NaCl-type CaSe, +0.75% uniaxial strain parallel to [001] by DFT-HSE06 → calculated E_gap 3.03 eV [experiment: unstrained CaSe (NaCl structure, Fm-3m): band gap = 3.85 eV (2 K, indirect, X-Gamma)]
AlIn2P2As (I-4m2) by DFT-PBEsol → min. optical phonon freq. at Γ (imag. as negative) 55.30 cm^-1
B3 AlP, -1% biaxial strain parallel to (001) by MACE-MPA-0 (machine-learned potential) → average volume per atom 20.5 Å³ per atom
lithium antimonide Li₃Sb (Fm-3m), +1.6% uniaxial strain parallel to [110] by HSE06@PBE → calculated E_gap 1.10 eV [experiment: unstrained Li3Sb (β, Fm-3m): band gap = 1.25 eV]
titanium niobium carbide TiNbC₂ (P4/mmm) by PET-OMAD-S (machine-learned potential) → speed of sound (shear waves, polycrystal) 4.942 km/s, θD from the mean sound velocity 745.6 K
CNb₂P MAX phase by DFT-PBE → density of electronic states g(E) within roughly 0.2 eV on either side of the Fermi level 0.316 states/eV per atom
CdO (Fm-3m), +1.5% biaxial strain in the (111) plane, other dimensions held by PBE+D3(BJ) → strain energy Es 5.482 meV atom⁻¹, mean in-plane stress (negative in compression) 4.156 GPa
tetragonal perovskite O₃PbTi, -2% biaxial strain parallel to (001) by DFT-PBEsol (remark: doubtful) → lattice constant c 4.554 Å, shortest O nearest-neighbour distance 1.751 Å [experiment: unstrained O3PbTi (tetragonal perovskite, P4mm): a = 3.899, c = 4.153 Å (298 K)]
V (Im-3m), +0.75% biaxial strain parallel to (110) by DFT-r2SCAN → density of electronic states g(E) within roughly 0.2 eV on either side of the Fermi level 1.664 states/eV per atom, mean magnitude of the group velocity on the Fermi surface 4.114 10⁵ m/s, directionally averaged bare plasma frequency 8.173 eV, orientationally averaged ρλ figure of merit 3.550 10⁻¹⁶ Ω m², strain energy Es 0.736 meV atom⁻¹, mean in-plane stress (negative in compression) 0.920 GPa [experiment: unstrained V (Im-3m): plasma energy = 5.16 eV (Drude fit by eye to infrared optical constants)]
Heusler Cu₂InTi (Fm-3m) by PET-OMAD-S (machine-learned potential) → average volume per atom 14.6 Å³ per atom [experiment: volume = 15.05 Å³/atom (diffraction)]
CsCl-type MgY by DFT-r2SCAN (remark: without LO-TO splitting) → highest-frequency Γ mode without LO–TO splitting 229 cm^-1
CuAl (P-6m2) by PET-OMat-S (machine-learned potential) → average volume per atom 13.5 Å³ per atom [experiment: CuAl (C2/m): volume = 14.03 Å³/atom (diffraction)]